FeC6O4Cl2·3H2O (C2/c): theory against experiment

### Volume
| source | value | notes |
|---|---|---|
| measured | 11.12 Å³/atom | 293 K, diffraction |
| r2SCAN+U+rVV10 | 10.48 Å³/atom | calculated |